Simulation summary

- Sn3MgN4 in I4/mmm: MACE-MPA-0 (machine-learned potential) (remark: without LO-TO splitting) highest zone-center phonon 275 cm⁻¹
- C28H16S2 in P21/c, at 4.5 GPa: HSE06+D3(BJ) (remark: without LO-TO splitting) highest zone-center phonon 3345 cm⁻¹
- Hf2V in C2/m: PET-OMat-S (machine-learned potential) (remark: without LO-TO splitting) highest zone-center phonon 214 cm⁻¹
- Au6PtMg in I4/mmm: MACE-MPA-0 (machine-learned potential) (remark: without LO-TO splitting) highest zone-center phonon 228 cm⁻¹
- ordered Y2S0.5Se2.5 in C2/m: PET-OMAD-S (machine-learned potential) (remark: without LO-TO splitting) highest zone-center phonon 244 cm⁻¹
- HfSiO4 in F-43m, -1.2% uniaxial strain along [110]: r2SCAN meta-GGA (remark: without LO-TO splitting) highest zone-center phonon 1089 cm⁻¹; vs measured: unstrained HfSiO4 (I41/amd): highest zone-centre phonon 1022 cm⁻¹ (powder, Raman spectroscopy)
- MgO10 in P4/mmm: vdW-DF-C09 (remark: without LO-TO splitting) highest zone-center phonon 1450 cm⁻¹
- GaAuPdPt in P4mm: PET-OMAD-S (machine-learned potential) (remark: without LO-TO splitting) highest zone-center phonon 220 cm⁻¹
- CuRh5Ni4 in P4/mmm: DFT (PBEsol) (remark: without LO-TO splitting) highest zone-center phonon 273 cm⁻¹
- V3Nb7 in C2/m: DFT (PBEsol) (remark: without LO-TO splitting) highest zone-center phonon 233 cm⁻¹
- Sn2InCo4Sb in I4/mmm: r2SCAN meta-GGA (remark: without LO-TO splitting) highest zone-center phonon 234 cm⁻¹
- ZnRuSr2O6 in I4/m: HSE06 hybrid DFT (remark: without LO-TO splitting) highest zone-center phonon 784 cm⁻¹
- Cr2MoTaC2 in Pm: DFT (PBEsol) (remark: without LO-TO splitting) highest zone-center phonon 760 cm⁻¹
- V2Ca3SrO8 in Amm2: SevenNet-0 (machine-learned potential) (remark: without LO-TO splitting) highest zone-center phonon 733 cm⁻¹
- CdGa2ZnBa in I-4m2: PET-MAD-S 1.6 (machine-learned potential) (remark: without LO-TO splitting) highest zone-center phonon 173 cm⁻¹
- Fe4Au2Ag in Cmmm: EAM (force field) (remark: without LO-TO splitting) highest zone-center phonon 259 cm⁻¹
- In3B2SbAs4 in Imm2: MACE-MPA-0 (machine-learned potential) (remark: without LO-TO splitting) highest zone-center phonon 409 cm⁻¹
- CoPt2Sc in P4/mmm: SevenNet-l3i5 (machine-learned potential) (remark: without LO-TO splitting) highest zone-center phonon 260 cm⁻¹
- PdBa2S in R-3m: MACE-MPA-0 (machine-learned potential) (remark: without LO-TO splitting) highest zone-center phonon 137 cm⁻¹
- Ta2Zr2C3 in C2/m: MACE-MPA-0 (machine-learned potential) (remark: without LO-TO splitting) highest zone-center phonon 652 cm⁻¹
- Fe2UP2 in P4/nmm: MACE-MPA-0 (machine-learned potential) (remark: without LO-TO splitting) highest zone-center phonon 362 cm⁻¹
- Mg3Hg4Se2Te5 in R3m: PET-OMAD-S (machine-learned potential) (remark: without LO-TO splitting) highest zone-center phonon 285 cm⁻¹
- BiInAu2Pt in P3m1: MACE-MPA-0 (machine-learned potential) (remark: without LO-TO splitting) highest zone-center phonon 166 cm⁻¹
- AlNbO4 in P21212, +1% biaxial strain in the (100) plane: DFT (PBEsol) (remark: without LO-TO splitting) highest zone-center phonon 812 cm⁻¹
- CrNaTe2 in R-3m: PET-OMat-S (machine-learned potential) (remark: without LO-TO splitting) highest zone-center phonon 257 cm⁻¹
- GaCoVRu in F-43m: HSE06 hybrid DFT (remark: without LO-TO splitting) highest zone-center phonon 236 cm⁻¹
- ZnNi3Hf4 in P4/mmm: SevenNet-l3i5 (machine-learned potential) (remark: without LO-TO splitting) highest zone-center phonon 152 cm⁻¹
- Sc2AgMg in Cmcm: PET-OMat-S (machine-learned potential) (remark: without LO-TO splitting) highest zone-center phonon 273 cm⁻¹
- InCu3AuCo in P3m1: PET-OMat-S (machine-learned potential) (remark: without LO-TO splitting) highest zone-center phonon 206 cm⁻¹
- C14H8ClNO2 in P212121, at 1.5 GPa: r2SCAN+D3(BJ) (remark: without LO-TO splitting) highest zone-center phonon 3241 cm⁻¹
- ordered Hf3Ge0.5Si0.5 in Pm-3: PET-OMAD-S (machine-learned potential) (remark: without LO-TO splitting) highest zone-center phonon 216 cm⁻¹
- TiSHCl in R3m: rev-vdW-DF2 (remark: without LO-TO splitting) highest zone-center phonon 1294 cm⁻¹